DFT results

With HSE06@PBE, we obtain for a neutral vacant I site (Va_I) (4-fold site) in I₂Li₄Se₂Sr (space group #123) (36-atom supercell) a calculated width of the largest electronic gap close to EF of 1.890 eV, a calculated energy separation between the highest filled and lowest empty states of 0.669 eV, a total spin magnetic moment of the cell of 1 Bohr magnetons and a maximum site-projected spin moment of 0.021 Bohr magnetons.
With r2SCAN+D3(BJ), we obtain for N-site C (C_N) (next to 1 Al and 3 Ga) in gallium aluminum nitride (GaAl₂N₃) (space group #186) (doped with 16.7% carbon) a calculated width of the largest electronic gap close to EF of 1.781 eV and a calculated energy separation between the highest filled and lowest empty states of 0.000 eV. As measured, GaAl2N3 (alloy, P63mc) has a band gap of 4.87 eV (film, optical transmittance and reflectance).